Calculated properties

MgTe (space group R-3m), As substituting for Te, 1 in 14 / MS-B86bl / computed widest band gap in the vicinity of the Fermi level 2.005 eV / computed E$_{gap}$ (HOMO-LUMO) 0.285 eV; vs measured: undoped MgTe (F-43m): band gap 3.5 eV (quoted in the Experimental column of Table 1)
trigonal Al$_5$InP$_3$As$_3$ (space group P3m1), neutral P vacancy defect (v$_{P}$) (site 2 of 3), 36-atom supercell / r²SCAN / DOS within ~0.4 eV of E$_F$ 0.189 states/eV per atom
B2 MnNi, Ta on the Ni site (Ta$_{Ni}$), on 1 of 16 sublattice sites / GGA-PBEsol / substitutional energy 0.11 eV
Ca2Pd2Cu (space group Fdd2), (100) surface, 9.6 Å film / GGA-PBEsol / surface energy γ 1.17 J/m²
B3 AlP / optB88-vdW / V/N 21.2 Å3/atom
orthorhombic Cu$_2$BaSi(100) slab (space group Pmmn), 12.5 Å thick film / HSE (remark: doubtful: it includes the strain energy of another functional's geometry) / surface energy γ 0.81 J/m²
Y2Ni3TlGe4 (space group P-4m2) / SG4 / DOS within ~0.4 eV of E$_F$ 0.386 states/eV per atom
triclinic ordered Mg$_{0.25}$Cd$_{0.75}$S$_{0.25}$Se$_{0.75}$ (space group P1) / MACE-MPA-0 (machine-learned potential) / V/N 28.5 Å3/atom
orthorhombic In$_3$Mg$_2$Ca$_3$ (space group Immm) / PET-OMat-S (machine-learned potential) / E$_f$ -0.32 eV per atom
orthorhombic ordered AgTe$_{0.5}$S$_{0.5}$(100) slab (space group Cmc2$_1$), 6.7 Å thick film / r²SCAN / ionization potential (IP) 4.92 eV
rhombohedral BiSbSe$_2$Te (space group R3m) / r²SCAN+D4 (remark: doubtful: it includes the strain energy of another functional's geometry) / E$_f$ -0.27 eV per atom
trigonal Ge$_4$Si$_5$C$_3$ (space group P3m1) / HSE / DOS within ~0.4 eV of E$_F$ 0.109 states/eV per atom
TiSrN$_2$, thin film exposing the (100) face, approximately 10 Å thick, with Zr on the outermost Ti sites / GGA-PBEsol / ⟨d$_{NN}$⟩ 2.074 angstrom / height difference Δz between the highest and lowest atoms 8.002 angstrom / substituent–host NN distance in the slab 1.937 angstrom
orthorhombic In$_2$NaI$_3$ (space group Immm) / TM (remark: doubtful: it includes the strain energy of another functional's geometry) / E$_f$ -0.80 eV per atom
rhombohedral HfMgO$_3$ (space group R-3) / DFT-LDA (remark: doubtful) / directionally averaged hole effective mass (harmonic mean) 2.072 mₑ
LuOBr, Te on the Br site (Te$_{Br}$) in a sheet, x_Te = 25% / GGA-PBEsol (remark: doubtful) / work function 5.73 eV